Simulation summary

Q: What does r2SCAN give for SnGe₂O₆ in C2/c?
A: The average volume per atom is 13 Å³ per atom.

Q: What does r2SCAN give for Mg₂MnFe₃ in R3̄m?
A: The average volume per atom is 15 Å³ per atom.

Task: estimate the r2SCAN+rVV10 result for Y₂V₂O₇ in Fd3̄m.
Answer: average volume per atom 11 Å³ per atom

Task: estimate the r2SCAN+rVV10 result for LiPbCl₃ in R3c.
Answer: average volume per atom 24 Å³ per atom

Task: estimate the r2SCAN+rVV10 result for MgGaF₅ in C222₁.
Answer: average volume per atom 11 Å³ per atom

Q: What does r2SCAN+U give for ilmenite-type CuVO₃ in R3̄?
A: The average volume per atom is 10 Å³ per atom.

Task: estimate the r2SCAN result for K2Mn2Si3O9 in Pc.
Answer: average volume per atom 14 Å³ per atom

Experimentally, Mn3Sn (P63/mmc) has a volume of 15.77 Å³/atom (diffraction).
Q: What does r2SCAN give for Mn₃Sn in Fm3̄m?
A: The average volume per atom is 16 Å³ per atom.

Q: What does r2SCAN give for KMgBi in P4/nmm?
A: The average volume per atom is 34 Å³ per atom.

Q: What does r2SCAN+rVV10 give for half-Heusler YNiBi in F-43m?
A: The average volume per atom is 22 Å³ per atom.

As measured, LaAuSb2 (P4/nmm) has a volume of 25.66 Å³/atom (diffraction).
Task: estimate the r2SCAN result for LaAuSb₂ in P4/nmm.
Answer: average volume per atom 26 Å³ per atom

Q: What does r2SCAN give for Mn₃Pd₅ in Cmmm?
A: The average volume per atom is 15 Å³ per atom.

Task: estimate the HSE06 result for YAgBi₂S₅ in C2/m.
Answer: average volume per atom 24 Å³ per atom

Q: What does r2SCAN give for CdGaAlTe₄ in I4̄?
A: The average volume per atom is 33 Å³ per atom.

When CaV4O9 (P4/n) is measured, the volume is 12.42 Å³/atom (diffraction).
Task: estimate the r2SCAN+U+rVV10 result for CaV₄O₉ in P4/n.
Answer: average volume per atom 12 Å³ per atom

Q: What does HSE06 give for Sr₃Ta₂O₈ in R3̄m?
A: The average volume per atom is 16 Å³ per atom.